{"formula": "Rh₂SbTe₆", "sg": "R-3", "xc": "r2SCAN+rVV10", "formation energy [eV per atom]": -0.34}
{"formula": "LaVF₇", "sg": "P2₁/c", "xc": "r2SCAN+U+rVV10", "density [g/cm³]": 4.35, "energy above competing phases [meV/atom]": 11}
{"formula": "Ag₃ScZrTe₅", "sg": "R3m", "xc": "r2SCAN+rVV10", "magnetic moment [μB per atom]": 0.00}
{"formula": "Ni₄BeSi₇", "sg": "P-43m", "xc": "r2SCAN", "magnetic moment [μB per atom]": 0.00}
{"formula": "TaW₂N₅", "sg": "Pca2₁", "xc": "r2SCAN", "formation energy [eV per atom]": -0.75}
{"formula": "orthorhombic perovskite ScVO₃", "xc": "r2SCAN+U", "gain of a spin spiral over the lowest collinear order [meV per magnetic atom]": 0.0, "twist of the spin spiral [° per nm]": 0, "angle from collinear of the spiral's nearest spins that turn [°]": 0.00, "share of a twist's cost that competing couplings take away [%]": 25}
{"formula": "KYSe₂", "sg": "R-3m", "xc": "r2SCAN+rVV10", "density [g/cm³]": 4.16, "energy above competing phases [meV/atom]": -205, "cohesive energy [eV/atom]": 4.73}
{"formula": "V(AsO₄)F", "sg": "Pnma", "xc": "r2SCAN+U+rVV10", "magnetic moment [μB per atom]": 0.14}
{"formula": "RuIrTeO₆", "sg": "P2₁", "xc": "r2SCAN+rVV10", "density [g/cm³]": 8.18, "energy above competing phases [meV/atom]": 38, "cohesive energy [eV/atom]": 4.85, "states at Fermi level [per eV per atom]": 0.15}
{"formula": "Bi₂Se₃", "sg": "C2/m", "xc": "r2SCAN+D4", "volume [Å³ per atom]": 29.2, "measured": "Bi2Se3 (R-3m): volume 28.38 Å³/atom (diffraction)"}
{"formula": "NiFeHTeO₆", "sg": "P2₁", "xc": "r2SCAN+U", "bulk modulus [GPa]": 162}
{"formula": "BaCaS₂", "sg": "P6₃/mmc", "xc": "r2SCAN", "volume [Å³ per atom]": 28.3}
{"formula": "LaHf4Mo2", "sg": "C2/m", "case": "no spin", "xc": "r2SCAN", "formation energy [eV per atom]": -0.01}
{"formula": "Sb", "sg": "Imma", "case": "(112) surface", "xc": "r2SCAN+D4", "surface energy [J/m²]": 0.40}
{"formula": "Ge₂VN₄", "sg": "P6₃/mmc", "xc": "r2SCAN", "formation energy [eV per atom]": -0.39}
{"formula": "CuGaP", "sg": "P3m1", "xc": "r2SCAN+rVV10", "formation energy [eV per atom]": -0.29}